Simulation summary

BaS5V2 (No. 59) by r2SCAN+rVV10 → atomic volume 22 A^3/atom
MoO7Pt2 (No. 14) by r2SCAN → atomic volume 11 A^3/atom
BNiTa (No. 189) by r2SCAN → atomic volume 11 A^3/atom
Cs2Ag4CdFe6F26 (R-3m) by r2SCAN → atomic volume 15 A^3/atom
C2Ta5Zr (No. 12) by r2SCAN → atomic volume 16 A^3/atom
NbTeF2 (C2/m) by r2SCAN+rVV10 → atomic volume 19 A^3/atom
FeMnRuSn (No. 119) by r2SCAN → atomic volume 15 A^3/atom
CaMoO5Sr (No. 14) by r2SCAN → atomic volume 13 A^3/atom
CInNi (No. 6) by r2SCAN → atomic volume 15 A^3/atom
ScCo (Pm-3m) by r2SCAN → atomic volume 15 A^3/atom [expt.: volume = 15.55 Å³/atom (diffraction)]
Zr3Se5 (P-1) by r2SCAN+rVV10 → atomic volume 24 A^3/atom
CsFeMoO5 (No. 33) by r2SCAN → atomic volume 17 A^3/atom
CrMnTe2 (No. 13) by r2SCAN+rVV10 → atomic volume 24 A^3/atom
Bi2Cu2O5 (No. 27) by r2SCAN+rVV10 → atomic volume 13 A^3/atom
MgB2C2 (Cmce) by r2SCAN+rVV10 → atomic volume 9 A^3/atom
NbO2Sr (No. 139) by r2SCAN → atomic volume 15 A^3/atom